Computed values

Calculations on hexagonal FeInO3 (space group P63/mmc) with r2SCAN+U, at 300 K with vibrations yield a V(300 K) from r2SCAN+U including phonons of 11.93 Å³/atom. In the lab, it shows a volume of 11.67 Å³/atom (296 K, diffraction).

Calculations on NaAgAs (space group Imm2) with r2SCAN with the coupling to phonons yield a linear specific heat coefficient γ$_{el}$ (r2SCAN, incl. any SOC correction) of 1.74 mJ/(mol K²).